## trigonal Cd3SSeTe (P3m1, no. 156)
HSEsol results
calculated widest gap near the Fermi level: 0.750 eV
calculated gap between filled and empty levels: 0.750 eV

## tetragonal HfGeO4 (I41/a, no. 88), neutral vacant oxygen site, 24-atom supercell, referenced to the pure elements
MACE-MPA-0 (machine-learned potential) results
formation energy: 4.2 eV

## orthorhombic WGeSi (Amm2, no. 38), gallium substitutional on germanium (next to 5 Ge and 5 W), substitution level 1/8
vdW-DF-cx results
density of states within about 0.4 eV of the Fermi level: 0.217 states/eV per atom

## rhombohedral GeS(11-20) surface (R3m, no. 160), film 5.6 angstroms in thickness
PBEsol results
calculated smallest direct gap: 0.828 eV
experimental value: bulk GeS (Pnma): smallest direct gap = 1.6 eV (single crystal, room-temperature absorption)

## Mn2PAs (Pmc21), (010) surface, 17.7 Å film
PBEsol results
mean distance to the nearest neighbour: 2.277 Å
distance between the film's outermost nuclei: 16.54 Å
shortest distance between two atoms: 2.183 Å

## tetragonal La8SnPb5 (I-4, no. 82)
MACE-MPA-0 (machine-learned potential) results
bulk modulus: 34 GPa

## triclinic YScN2 (P-1, no. 2), neutral antisite scandium on the yttrium sublattice (site 2 of 2), 24-atom supercell, referenced to the pure elements
LDA results
formation energy: -0.5 eV

## hexagonal Mo3TlTe3 (P63/m, no. 176), neutral antisite tellurium on the molybdenum sublattice, 28-atom supercell, referenced to the pure elements
PBEsol results
formation energy: 2.0 eV

## rhombohedral Ti3AlO6 (R3, no. 146), neutral vacant titanium site (site 1 of 3), supercell of 40 atoms
PBEsol results
mean outward shift of the defect site's first shell of neighbours: 0.137 Å
largest shift of a host atom: 0.186 Å

## trigonal Zn2SSe (P3m1, no. 156), arsenic substitutional on sulfur, +1% (0001) epitaxial strain, dopant fraction 1/9
HSE06 results
remark: doubtful
net spin moment of the cell: 1 μB

## cubic VNiSi (F-43m, no. 216)
AM05 results
density of states within about 0.2 eV of the Fermi level: 1.351 states/eV per atom
mean Fermi velocity: 1.415 10⁵ m/s
spin polarisation near the Fermi level: 76.78 %
largest spin moment on one atom: 0.727 μB

## monoclinic FeNiP4 (P2/m, no. 10)
r2SCAN results
calculated band gap: 0.0 eV

## cubic CsInF3 (Fm-3m, no. 225)
HSE06@PBE results
calculated band gap: 3.5 eV

## orthorhombic NaLi3AgCl3Br2 (Imm2, no. 44)
PBEsol results
mean electron effective mass: 0.42 electron masses

## tetragonal LaCuSb2(100) surface (P4/nmm, no. 129), film 8.8 angstroms in thickness
PBE results
mean distance to the nearest neighbour: 2.801 Å
distance between the film's outermost nuclei: 7.028 Å
shortest distance between two atoms: 2.582 Å

## Si, antimony on a lattice site, substitution level 1/54
r2SCAN results
calculated widest gap near the Fermi level: 0.778 eV
calculated gap between filled and empty levels: 0.000 eV
experimental value: undoped Si (cubic, Fd-3m): band gap = 1.11 eV